MS-PBEl predicts that tetragonal silicon disulfide (No. 122) (under biaxial strain of +0.8% in the (001) plane) has a V/N of 24 A^3/atom. In experiments on unstrained SiS2 (I-42d), the volume is 21.34 Å³/atom (diffraction). PBEsol predicts that Heusler HfPd2Sn (Fm-3m) (+0.8% biaxial strain in the (001) plane) has a V/N of 17 A^3/atom. MACE-MPA-0 (machine-learned potential) gives Sr₂Ca₂Mg₂Sb₂AsP (No. 8) a V/N of 29 A^3/atom. PBEsol gives Y₄FeRuNi₂ (No. 139) (under biaxial strain of -1.5% in the (110) plane) a V/N of 18 A^3/atom. MACE-MPA-0 (machine-learned potential) gives MgAs2 (P21/m) a V/N of 21 A^3/atom. SevenNet-l3i5+D3(BJ) (machine-learned potential) gives Sn₃S₂Se₄ (No. 156) (ε_[0001] = +0.5%, uniaxial) a V/N of 25 A^3/atom. PET-MAD-S 1.6+D3(BJ) (machine-learned potential) predicts that Cs₂PdF₃Cl (No. 38) has a V/N of 25 A^3/atom. Stillinger-Weber (force field) gives HgZn₃SSe₃ (No. 156) a V/N of 23 A^3/atom. PBEsol gives barium calcium tungstate (No. 225) a V/N of 15 A^3/atom. Experiment gives Ba2CaWO6 (I4/m) a volume of 14.76 Å³/atom (diffraction). LDA predicts that Th₂NAsO (No. 156) has a V/N of 19 A^3/atom. r2SCAN-L gives YSc4InN6 (P-3m1) a V/N of 12 A^3/atom. SCAN+rVV10 predicts that Ba2HgIn (Fm-3m) has a V/N of 36 A^3/atom. PBEsol gives SrAg₅ (No. 216) a V/N of 20 A^3/atom. Measurements on SrAg5 (P6/mmm) find a volume of 21.29 Å³/atom (diffraction). LDA predicts that potassium hexafluoroarsenate (No. 148) (ε_[0001] = -3%, uniaxial) has a V/N of 12 A^3/atom. As measured, unstrained KAsF6 (R-3) has a volume of 14.17 Å³/atom (291 K, diffraction). PBEsol predicts that Rb₂TeSOF₄ (No. 8) has a V/N of 20 A^3/atom. rVV10 gives Hf₃Te₂ (No. 139) (under biaxial strain of +1.5% in the (001) plane) a V/N of 26 A^3/atom.